Calculated properties

| Formula | Space group | System | Theory | Volume [Å³/atom] | measured |
|---|---|---|---|---|---|
| cubic BaTiO3 | - | - | DFT-PBE | 13.1 | volume 12.87 Å³/atom (diffraction) |
| palladium platinum germanide Pd4PtGe | No. 187 | - | MACE-MPA-0 (machine-learned potential) | 15.6 | - |
| ZrGeO4 | No. 113 | - | MACE-MPA-0+D3(BJ) (machine-learned potential) | 11.3 | ZrGeO4 (I41/a): volume 10.41 Å³/atom (diffraction) |
| Co4Pt2TiNiAl8 | Imm2 | +2% biaxial strain in the (001) plane | DFT-PBE | 13.4 | - |
| cesium gold sulfide Cs4Au6S5 | No. 157 | -0.5% [11-20] uniaxial strain | DFT-PBEsol | 32.0 | unstrained Cs4Au6S5 (P31m): volume 32.04 Å³/atom (diffraction) |
| nickel arsenide NiAs | No. 216 | - | DFT-PBE | 18.6 | NiAs (P63/mmc): volume 14.07 Å³/atom (diffraction) |
| Cd5ZnS5Se | No. 156 | at a pressure of 0.5 GPa | SevenNet-0+D3(BJ) (machine-learned potential) | 24.6 | - |
| BaFCl | P4/nmm | -0.5% biaxial strain in the (100) plane | AM05 | 23.3 | unstrained BaFCl (P4/nmm): volume 23.25 Å³/atom (diffraction) |
| barium aluminum tantalum oxide Ba2AlTaO6 | No. 225 | C2/m before relaxation | MACE-MPA-0 (machine-learned potential) | 13.0 | - |
| GaSb | I-4m2 | -0.75% uniaxial strain along [110] | DFT (LDA) | 22.1 | - |
| In3Sn intermetallic | No. 65 | -0.75% (010) biaxial strain | DFT-PBE | 27.4 | - |
| GeSiCSn | No. 156 | - | PET-MAD-S 1.6 (machine-learned potential) | 18.4 | - |
| Sn2SSe3 | C2/m | +2% biaxial strain in the (100) plane | SevenNet-0+D3(BJ) (machine-learned potential) | 24.6 | - |
| Ti4CN3 | No. 166 | -1.5% (0001) biaxial strain | DFT-PBE | 9.5 | - |
| NbTa3 intermetallic | No. 65 | - | SevenNet-l3i5 (machine-learned potential) | 18.4 | - |
| thorium rhenium boride ThReB4 | No. 65 | - | DFT (r2SCAN) | 11.2 | - |